* β-As₂Te₃: r2SCAN+D4 bulk elastic modulus 31 GPa; vs expt.: bulk modulus = 37 GPa (295 K, synchrotron powder XRD in a diamond anvil cell)
* AgGa₂AsSe₂ (I4̄m2, No. 119): phonons at Γ and the response to a field (r2SCAN) zero-frequency dielectric constant ε(0) given to AMSET 12.3, effective phonon energy for polar optical scattering 24 meV
* Ti3TlN (Pm-3m): r2SCAN shear modulus G 72 GPa, Young's modulus (Y) 186 GPa
* SmMn₆Ge₆ (P6/mmm, No. 191): r2SCAN ΔE_f -0.27 eV per atom
* Zn₂HfO₄ (C2/m, No. 12): B3LYP atomic volume 13.2 A^3/atom
* CsMg4P3 (P4/mmm), bands: hse06, direction: fastest, kelvin: 300, field: 100, length: 50, height: 0.6: ensemble Monte Carlo (on r2SCAN's valleys corrected by HSE06, with an input set by hand) (remark: with an input chosen by hand) electron mobility parallel to the electric field (Monte Carlo) 110 cm2/V·s
* Tl₂Cu₂SnTe₄ (001) (Ibam, No. 72): r2SCAN WF 3.57 eV
* La₂Te (R3̄m, No. 166): PBEsol total magnetic moment per atom 0.00 μB/atom
* orthorhombic ZnGeN₂ (Pna2₁, No. 33): strained cells' stresses (r2SCAN) longitudinal modulus used as AMSET input 324 GPa
* CaMg₄Au₂ (P4₂/mnm, No. 136): r2SCAN width of the energy window where the principal components of Re ε differ in sign 0.00 eV, chroma 2.6, lightness index L* 91, a* (CIE 1976 L*a*b*) -2, yellowness (b*) 2, smallest principal value of ħω_p 4.55 eV
* Dy₃Rh₇Si₄ (C2/m, No. 12): r2SCAN intermediate principal plasma energy normalized to the largest 0.74, solar absorptivity of a planar surface 42 %, luminous transmittance in daylight (200 nm film) 0.00 %, −ε_1/ε_2 at 555 nm 0.02, spectral reflectance at 555 nm 54 %, reflectivity difference ΔR between polarisations at λ = 555 nm 5 points
* AgHgSI (P2₁2₁2₁, No. 19): strained cells' levels (r2SCAN, without spin-orbit coupling) hole deformation potential Ξ_h 1.2 eV
* ZrNb₃O₆ (R3̄, No. 148), gap: HSE06, wavelength: 589, thickness: 500: r2SCAN with independent particles and HSE06's gap, at 589 nm refractive index n at 589 nm (below the direct band gap) 3.06, birefringence at 589 nm (if below the direct band gap) 0.080
* Sc₂PdGe (P2₁/m, No. 11): r2SCAN, from the Fermi surface mean plasma frequency 1.75 eV
* Sc₃Te₂S₂ (R3̄m, No. 166): r2SCAN atomic volume 23.9 A^3/atom
* Zr₆Cu₁₆Al₇ (Fm3̄m, No. 225): r2SCAN total magnetic moment per atom 0.00 μB/atom
* Fe₂CoB₂ (041) (Cmmm, No. 65): r2SCAN E_surf 2.33 J m-2
* ZnInAsSe (Pmn21), temperature: 300: HSE06 lattice thermal conductivity along the c axis at 300 K (BTE, HSE06) 9.58 W/(m K)
* Al₂SiSe (I4̄2d, No. 122): r2SCAN+rVV10 maximum directional lattice thermal conductivity at 300 K from the Boltzmann transport equation with r2SCAN 19.33 W/(m K)
* Cd₃ZnTe₄ (P4̄3m, No. 215): HSE06 with spin-orbit coupling HSE06 direct–fundamental gap difference including SOC 0.00 eV, HSE06 band gap reduction due to spin-orbit coupling 0.30 eV
* Al₂Mo₃O₁₂ (Pbcn, No. 60): the Bethe-Salpeter equation (on r2SCAN's bands) E_b^BSE (lowest singlet exciton) 2.403 eV, energy of the first non-dark singlet exciton relative to the lowest singlet 304 meV
* YSnF₇ (P2₁, No. 4): r2SCAN0 theoretical electronic band gap 9.05 eV
* RbCu₂VS₄ (Ama2, No. 40): HSE06 theoretical min. direct gap 2.23 eV; vs expt.: band gap = 1.45 eV (optical measurement)
* Ho₅S₇ (C2/m, No. 12): isotropic Eliashberg theory in r2SCAN superconducting critical temperature T_c (isotropic Migdal–Eliashberg, r2SCAN) 0.0 K